Simulation summary

When tetragonal NaYTe4O10 (P4_2/nbc) is calculated with r2SCAN shifted to the HSE06 gap, the refractive index at long wavelengths is 1.92, the electronic permittivity is 3.70, the refractive index at 589 nm is 1.97, the birefringence at long wavelengths is 0.141, the birefringence at 589 nm is 0.162 and the Abbe number is 26.
We ran r2SCAN+U shifted to the HSE06 gap on Rb3VOF5 (I4mm) and found that its refractive index at 589 nm (across c) is 1.48 and its refractive index at 589 nm (along c) is 1.61.
We ran r²SCAN on tetragonal PaMn2Si2C (P4/mmm) and found that its unscreened plasma energy of free electrons is 2.61 eV, its lowest plasmon is 18.09 eV, its sunlight absorbed by an opaque piece is 47 %, its daylight through a 10 nm film is 30 % and its mean interband ε2 from 800 to 2500 nm is 37.
When hexagonal Sc2Cu3Si (P6_3/mmc) is calculated with r²SCAN, the colour CIELAB (L*) is 77, the colour CIELAB (a*) is 6, the colour CIELAB (b*) is -1 and the colour CIELAB (C*) is 6.
We ran HSE06 on trigonal SrZn2P2 (P-3m1) and found that its theoretical band gap is 1.47 eV. Experimentally, it has a band gap of 1.7 eV (powder, diffuse reflectance).
When tetragonal lead(IV) sulfide (PbS2) (I4/mcm) is calculated with GW (G0W0@HSE06), the theoretical least direct gap is 1.63 eV, the quasiparticle weight at valence top is 0.78 and the quasiparticle weight at conduction bottom is 0.80.
When orthorhombic RbCdRhF6 (Imma) is calculated with r²SCAN, the volume is 17.1 Å³ per atom.
When cubic K2AgPdF6 (Fm-3m) is calculated with r²SCAN, the theoretical whole band gap of the insulating spin is 1.79 eV.
We ran r²SCAN on monoclinic NaZn3F7 (C2/c) and found that its electron mass (at 12° from [10−1]) is 0.49 m_e, its electron mass (along b) is 0.52 m_e and its electron mass (at 22° from [101]) is 0.55 m_e.
When monoclinic CuS2O5 (C2/c) is calculated with r2SCAN+rVV10, the electrons per atom (filled shells, Cu 3d) is 9.3, the band centre from the valence band top (filled shells, Cu 3d) is -2.09 eV, the electrons per atom (filled shells, S 3p) is 2.0, the band centre from the valence band top (filled shells, S 3p) is -5.89 eV, the electrons per atom (filled shells, O 2p) is 4.7 and the band centre from the valence band top (filled shells, O 2p) is -4.48 eV.
We ran r²SCAN on tetragonal Mn2CoZnN (P4/mmm) and found that its electrons per atom (filled shells, N 2p) is 4.4 and its band centre from the Fermi level (filled shells, N 2p) is -6.50 eV.
We ran r2SCAN+rVV10 on monoclinic BaCaLa2Te4 (P2/m) and found that its mean Bader basin volume (Ba) is 27.6 Å³, its mean Bader basin volume (Ca) is 15.7 Å³, its mean Bader basin volume (La) is 25.2 Å³ and its mean Bader basin volume (Te) is 47.2 Å³.
When orthorhombic YAg3 (Pmmn) is calculated with r²SCAN, the electrons per atom (filled shells, Y 4d) is 2.3, the band centre from the Fermi level (filled shells, Y 4d) is -2.29 eV, the electrons per atom (filled shells, Ag 4d) is 9.8 and the band centre from the Fermi level (filled shells, Ag 4d) is -5.05 eV.
When LaInGe (Cmcm) is calculated with r²SCAN, the electrons per atom (filled shells, In 5p) is 1.8, the band centre from the Fermi level (filled shells, In 5p) is -2.96 eV, the electrons per atom (filled shells, Ge 4s) is 1.4, the band centre from the Fermi level (filled shells, Ge 4s) is -8.00 eV, the electrons per atom (filled shells, Ge 4p) is 2.8 and the band centre from the Fermi level (filled shells, Ge 4p) is -2.08 eV.
We ran HSE06 on monoclinic K3NaCe2O6 (C2/m) and found that its theoretical band gap is 4.34 eV.
When triclinic Cr3Sb(PO4)6 (P1) is calculated with r2SCAN+U, the nearest neighbours (P–O) is 1.51 Å, the nearest neighbours (Cr–O) is 1.82 Å and the nearest neighbours (Sb–O) is 1.95 Å.
We ran r²SCAN on Ni5Rh6Pt (Cmmm) and found that its formation energy is 0.02 eV per atom.
We ran r2SCAN+rVV10 on monoclinic C6H3ClN2O5 (P2_1) and found that its formation energy is -0.21 eV per atom.
We ran r²SCAN on orthorhombic Ti2NbN3 (Immm) and found that its elastic constant (C11) is 535 GPa, its elastic constant (C12) is 129 GPa, its elastic constant (C13) is 244 GPa, its elastic constant (C22) is 658 GPa, its elastic constant (C23) is 141 GPa and its elastic constant (C33) is 533 GPa.
When orthorhombic W5Mn (Cmmm) is calculated with r²SCAN, the states at the Fermi level per eV per atom of its element (W 5d) is 0.42 and the states at the Fermi level per eV per atom of its element (Mn 3d) is 0.62.
We ran r2SCAN+rVV10 on tetragonal KPtPS4 (I4/mcm) and found that its electron density of states mass is 1.3 m_e, its effective density of conduction states at 300 K is 3.8e+19 per cm³, its distance to the next conduction band is 0.60 eV, its hole mass is 1.9 m_e, its hole density of states mass is 2.1 m_e and its effective density of valence states at 300 K is 7.9e+19 per cm³.
We ran r²SCAN on orthorhombic NbCo (Pnma) and found that its field gradient Vzz (Nb) is -5.14 ×10²¹ V/m², its field gradient's asymmetry (Nb) is 0.36, its quadrupole coupling size (Nb) is 39.8 MHz, its highest NQR line (Nb) is 6.56 MHz, its field gradient Vzz (Co) is 3.88 ×10²¹ V/m² and its field gradient's asymmetry (Co) is 0.41.
We ran r2SCAN+U on rhombohedral La2ZnMnO6 (R-3) and found that its mean Bader charge (La) is 2.16 e, its mean Bader charge (Zn) is 1.39 e, its mean Bader charge (Mn) is 1.98 e and its mean Bader charge (O) is -1.28 e.
We ran r2SCAN+U shifted to the HSE06 gap on olivine-type CaMnSiO4 and found that its onset of direct absorption at 1 per μm is 5.26 eV, its theoretical onset above band gap is 1.04 eV, its onset of direct absorption at 10 per μm is 6.73 eV, its direct absorption at 589 nm is 0.00 per μm and its efficiency of an ideal solar cell 0.5 μm thick by direct absorption is 0.0 %.